DFT results

Crystal  Symmetry  System  experiment  Theory  Remark  Result
orthorhombic Sn2CdAg5  Pmm2  -  -  r2SCAN+D3(BJ)  -  density of states within about 0.4 eV of the Fermi level 0.251 states/eV per atom
Ta2AsP  Imm2  Si substituting for P, under -1% of biaxial strain in the (001) plane ({001} on the underlying tetragonal axes), 20% Si  -  DFT (r2SCAN)  -  density of states within about 0.4 eV of the Fermi level 0.229 states/eV per atom
hexagonal GaCaGe  P6_3/mmc  substitutional As impurity at the Ge site, substitution level 1/12  -  SevenNet-l3i5 (machine-learned potential)  -  substitution energy -0.43 eV
tetragonal ordered Hf0.8Zr0.2N  I4/mmm  -  -  DFT-PBEsol  -  lattice constant a 3.182 Å; lattice constant c 22.56 Å
monoclinic Au4N3BrCl2  C2  -  -  DFT-PBE  -  volume 20.0 Å³/atom
trigonal V2ZrN3  P-3m1  (10-10)-oriented surface, film 7.8 angstroms in thickness  -  PET-MAD-S 1.6 (machine-learned potential)  -  surface energy 2.18 J/m2
triclinic ZrHf7CN7  P1  neutral vacancy on the N sublattice (site 1 of 7), vs. pure elements, 32 atoms/cell  -  DFT-PBE  doubtful: it includes the strain energy of another functional's geometry  formation energy 3.34 eV
monoclinic RhRu2  C2/c  (0 0 1)-oriented surface, film 8.5 angstroms in thickness  -  DFT-PBE  doubtful: it includes the strain energy of another functional's geometry  surface energy 2.42 J/m2
orthorhombic CoSBr  Pmmn  nanosheet, thickness of 2 layers  -  rev-vdW-DF2  -  work function 5.89 eV
trigonal ordered Mg0.5Zn0.5Te  P3m1  (11-20)-oriented surface, film 8.9 angstroms in thickness  -  DFT-PBE  -  electron affinity 3.44 eV
hexagonal In2Na  P6/mmm  (10-11)-oriented surface, film 8.3 angstroms in thickness  -  PBE+D3  -  work function 3.26 eV
indium monoantimonide  -  (100)-cut slab, ≈12 Å thick, Sb → As substitution at the outermost Sb sites  -  RPBE  -  density of states within about 0.2 eV of the Fermi level 0.437 states/eV per atom
rhombohedral ordered In0.5GaAl0.5O3  R3  -  -  DFT (LDA)  -  elastic constant C33 329.1 GPa; elastic constant C44 87.51 GPa; Poisson's ratio (Hill average) 0.301; longitudinal speed of sound in a polycrystal 7.405 km/s; transverse speed of sound in a polycrystal 3.952 km/s; elastic Debye temperature 615.1 K
clinopyroxene magnesium metagermanate  C2/c  (0 0 1)-oriented surface, film 5.1 angstroms in thickness  bulk MgGeO3 (Pbca): optical gap = 5.68 eV (polycrystal, 295 K, diffuse reflectance)  HSE06@PBE  -  computed smallest direct gap 4.545 eV
beta-zirconium chloronitride  -  neutral H in an interstitial position, 24-atom simulation cell  -  PBE+D3(BJ)  -  largest shift of a host atom 0.135 Å
trigonal PdPtRb4C4  P-3m1  (11-20)-oriented surface, film 8.0 angstroms in thickness  -  PBE0@PBE  -  ionization potential 3.77 eV
rhombohedral ZrPbTe3  R3m  -  -  rev-vdW-DF2  -  lattice constant a 4.095 Å; lattice constant c 33.28 Å
orthorhombic ordered In0.25Ga0.75N  Amm2  neutral H in an interstitial position, biaxially strained by -0.5% in the (010) plane ({110} in cubic notation), cell of 32 atoms, elemental reference states  -  SCAN  doubtful: it includes the strain energy of another functional's geometry  formation energy 1.73 eV
BiScSb2Se2Te4  -  nanosheet  -  WC  -  ionization potential 5.30 eV
cubic ordered Ga0.25Al0.75N  P-43m  substitutional Si impurity at the N site, substitution level 1/16  Ga0.25Al0.75N (alloy, P63mc): band gap = 5.2 eV (film, doped, 295 K, photoluminescence)  rSCAN  -  computed widest gap near the Fermi level 1.266 eV; computed gap between filled and empty levels 0.000 eV
monoclinic Cu3Ni2  C2/m  (0 0 1)-oriented surface, film 4.0 angstroms in thickness  -  DFT (r2SCAN)  -  largest spin moment on one atom 0.809 μB
cubic ordered Mg0.5Zn0.5Al2Se4  F-43m  -  -  DFT-PBEsol  -  static dielectric constant 12.5
δ′-NbN  P63/mmc  -  a = 2.968, c = 5.535 Å (δ (NbN II), hexagonal, X-ray powder diffraction); NbN (hexagonal): density = 8.4 g/cm³  DFT-PBE  -  lattice constant a 2.983 Å; lattice constant c 5.565 Å; density 8.282 g/cm³; mean distance to the nearest neighbour 2.214 Å; shortest distance between two atoms 2.214 Å
NbMo2  Fmmm  -  -  PET-OMAD-S (machine-learned potential)  -  shear modulus (Hill average) 75.46 GPa; Young's modulus (Hill average) 203.3 GPa
monoclinic AlBP2  Cm  (0 1 0)-oriented surface, film 5.0 angstroms in thickness  -  DFT (r2SCAN)  -  density of states at the Fermi level 0.239 states/eV per atom
scheelite zirconium orthogermanate  -  -  -  DFT (r2SCAN)  doubtful: it includes the strain energy of another functional's geometry  formation energy -2.83 eV/atom
monoclinic ordered SnS1.25Se0.5Te0.25  Cm  substitutional I impurity at the Se site, substitution level 1/4  -  DFT-PBE  -  lattice constant a 13.19 Å; lattice constant b 7.722 Å; lattice constant c 7.743 Å; mean distance from the doped site to its 3 nearest neighbours 3.118 Å; change in volume per atom 2.112 %
Sc2InGaN4  P21/m  Pb substituting for Ga, 1 in 4  -  SevenNet-0+D3(BJ) (machine-learned potential)  -  substitution energy 3.01 eV
orthorhombic ditantalum pentoxide  Cmmm  (1 1 0)-oriented surface, film 7.4 angstroms in thickness  bulk Ta2O5 (Amm2): band gap = 4.0 eV (powder, diffuse reflectance)  HSE06@PBE  -  computed smallest direct gap 4.904 eV
monoclinic Ga3As2Sb  Cm  -  -  DFT-PBE  -  lattice constant a 7.229 Å; lattice constant b 12.53 Å; lattice constant c 4.181 Å
rhombohedral WSSe  R3m  nanosheet, thickness of 3 layers  WSSe (R3m): optical gap = 1.77 eV (film, 1 layer, 295 K, micro-photoluminescence peak)  HSE06@PBE  -  computed band gap 0.99 eV
CaZrAl2Pb2  I4mm  (100) surface, 6.4 Å film  -  PET-MAD-S 1.6 (machine-learned potential)  -  surface energy 0.95 J/m2